Simulation summary

tetragonal F2Mg
functional: PET-MAD-S 1.6 (machine-learned potential)
volume per atom: 10.8 Å3/atom
expt.: volume 10.73 Å³/atom (diffraction)

carobbiite (FK)
functional: DFT (PBEsol)
volume per atom: 18.5 Å3/atom
expt.: volume 19.11 Å³/atom (diffraction)

CNb2 (No. 164), at 12 GPa
functional: DFT (PBEsol)
volume per atom: 13.2 Å3/atom

MoW7 (No. 200)
functional: DFT (r2SCAN)
volume per atom: 16.1 Å3/atom

cubic AsB, at 2.5 GPa
functional: DFT (PBE)
volume per atom: 13.7 Å3/atom
expt.: AsB (F-43m) at ambient pressure: volume 13.63 Å³/atom (diffraction)

W2CSi (P-6m2)
functional: DFT (r2SCAN)
volume per atom: 12.5 Å3/atom

Zn2SSe (P-4m2), +3% biaxial strain in the (001) plane
functional: DFT (PBEsol)
volume per atom: 21.1 Å3/atom

rock salt CaTe (No. 225)
functional: r2SCAN+D3(BJ)
volume per atom: 31.9 Å3/atom
expt.: volume 31.93 Å³/atom (diffraction)